HISS run on MgAgSn (I4/mmm), neutral v_Sn defect, 30-atom cell finished: density of states N(E) averaged over approximately EF ± 0.4 eV = 0.315 states/eV per atom
DFT-PBEsol run on YSc₂Sb₃, (100)-oriented film, about 8 Å thick ({110} on the underlying cubic axes), with Er for the outermost Y finished: WF = 4.16 eV
DFT-PBEsol run on UCoP2 (P4/nmm) finished: density of states N(E) averaged over approximately EF ± 0.2 eV = 1.616 states/eV per atom, spin polarization near EF = 41.65 %, largest local magnetic moment (spin contribution) = 1.024 μ_B
BEEF-vdW run on Ti₃RuPd₄ (P4/mmm), (1 1 0)-oriented surface, 9.0 Å film finished: density of states N(E) averaged over approximately EF ± 0.2 eV = 0.809 states/eV per atom
DFT-PBEsol run on CoPdNi₃ (Imm2) finished: average volume per atom = 11.3 Å3/atom
DFT-PBEsol run on Ag9Zn2Al (P4/mmm), neutral Ag-on-Zn antisite, 24-atom cell, from the pure elements finished: defect formation energy = 0.14 eV
SOGGA run on La₃ScO₆ (R-3), neutral v_Sc defect (site 1 of 2), 40-atom cell, from the pure elements (remark: doubtful: it includes the strain energy of another functional's geometry) finished: defect formation energy = 13.08 eV
MEAM (force field) run on L12 VPd₃ finished: compression modulus = 221 GPa; vs lab value: VPd3 (I4/mmm): bulk modulus 180.3 GPa (ultrasonic sound velocities at 10 MHz)
N12 run on Ba2Ag (I4/mmm) (remark: doubtful: it includes the strain energy of another functional's geometry) finished: ΔEf = -0.08 eV/atom
DFT (LDA) run on ordered Sn₀.₁₂₅Si₀.₃₇₅Ge₀.₅ (Pm), C_Ge defect (site 6 of 8), 1 in 16 finished: calculated gap between the highest occupied and lowest unoccupied levels = 0.000 eV
DFT-HSE06 run on Ag₂CuAl₂ (R-3m), (10-11)-oriented surface, 4.9 Å film (remark: doubtful: it includes the strain energy of another functional's geometry) finished: specific surface energy = 0.99 J/m^2
SCAN+rVV10 run on Sn₂Ge₃SeTe₄ (R3m), (11-20)-oriented surface, 4.3 Å film finished: ionization potential = 4.97 eV
MS0 run on Te3As4 (C2/m), neutral As vacancy (site 3 of 4), 42-atom cell, As-rich (remark: doubtful: it includes the strain energy of another functional's geometry) finished: defect formation energy = 1.58 eV
DFT-r2SCAN run on Ti₃Ni₂ (P4/mmm), (1 0 1)-oriented surface, 8.7 Å film (remark: doubtful) finished: magnetization M = 0.30 μ_B/atom
SevenNet-0 (machine-learned potential) run on LuTi2Ir2 (Fmmm) (remark: doubtful: it relaxed to a cell whose proportions differ from the given one's by over 8%) finished: compression modulus = 138 GPa
sX-LDA run on Sr₂Zn₃O₅, (010)-oriented film, about 8 Å thick (on the ordered crystal's own axes), with Hg for the outermost Zn finished: ionization potential = 5.40 eV
DFT-HSE06 run on Cs₂CaCd₂S₄ (C2/m), (0 1 0)-oriented surface, 4.2 Å film finished: ionization potential = 5.00 eV
PET-MAD-S 1.6 (machine-learned potential) run on ordered In₀.₅Al₀.₅S (Ima2) finished: ΔEf = -0.95 eV/atom
optB86b-vdW run on IrInO₄ (P2/c), (0 0 1)-oriented surface, 10.6 Å film (remark: doubtful: it includes the strain energy of another functional's geometry) finished: specific surface energy = 1.51 J/m^2
DFT-PBEsol run on Ag₂Au₆Al (Immm) finished: average volume per atom = 16.7 Å3/atom
DFT-r2SCAN run on M-GdNbO₄, (1 1 0)-oriented surface, 9.6 Å film finished: electron affinity (EA) = 1.56 eV
HISS+SOC run on La₂NiAgZn (P2₁/m), (0 1 0)-oriented surface, 9.0 Å film finished: calculated E_gap = 0.00 eV
DD-RSH-CAM run on moganite (SiO₂) (C2/c), Zn_Si defect (site 2 of 2), 1 in 18 finished: calculated max. energy gap near EF = 4.782 eV, calculated gap between the highest occupied and lowest unoccupied levels = 4.163 eV, total spin moment per cell = 2 μ_B, largest local magnetic moment (spin contribution) = 0.736 μ_B; vs lab value: undoped SiO2 (quartz, P3121): band gap 9.0 eV (approximate)
DFT-PBEsol run on In₂Ga₄PAs₅ (P3m1), neutral v_Ga defect (site 4 of 4), 36-atom cell, from the pure elements finished: defect formation energy = 2.01 eV